| crystal | symmetry | case | theory | remark | result | measured |
|---|---|---|---|---|---|---|
| sodium vanadium oxide Na3VO4 | No. 121 | - | r2SCAN | - | lowest optical phonon frequency at Γ (imaginary shown as negative) 136.5 cm⁻¹; mean high-frequency relative permittivity 2.564; n∞ (orientational average) 1.601; birefringence Δn (ne − no) -0.001 | - |
| Ti-Nb-Co compound TiNbCo4 | No. 216 | +1.5% isotropic strain within the (001) plane | r2SCAN | - | calculated Eg 0.00 eV | - |
| perovskite CsCdF3 | - | - | PBEsol | doubtful | reciprocal of the direction-averaged inverse hole effective mass 1.051 m₀ | - |
| sodium indium bromide NaInBr4 | No. 156 | - | LDA | - | calculated smallest direct gap 0.257 eV | - |
| Ga2AlSbAs2 | No. 119 | - | TPSS | - | electron effective mass 0.04 m₀ | - |
| Co-Hf-Ga compound Co2HfGa2 | No. 139 | under uniaxial strain of +2% in the [001] direction | PBEsol | - | average lateral strain -0.787 % | - |
| lutetium titanium oxide Lu4Ti3O12 | No. 148 | -1% isotropic strain within the (0001) plane | PBEsol | - | electron effective mass 1.43 m₀ | - |
| Co-Fe compound Co3Fe | No. 221 | - | WC | - | magnetic moment 1.81 μB/atom | - |
| tetragonal PbTiO3 | No. 99 | - | PBE | doubtful: it relaxed to a cell whose proportions differ from the given one's by over 8% | V/N 14.1 Å³/atom | volume 12.68 Å³/atom (298 K, diffraction) |
| Ta4AsBr | No. 99 | - | LDA | - | density of electronic states g(E) within roughly 0.2 eV on either side of the Fermi level 0.681 states/eV per atom | - |
| cobalt nickel silicide Co3NiSi8 | No. 65 | +1% isotropic strain within the (001) plane | LDA | - | first-shell Co bond distance (max.) 2.312 angstrom; εzz (z normal to the (001) plane) -0.849 % | - |
| Fe-Pt-Co compound Fe2Pt2Co3 | No. 139 | +3% isotropic strain within the (100) plane | MACE-MPA-0 (machine-learned potential) | - | V/N 13.4 Å³/atom | - |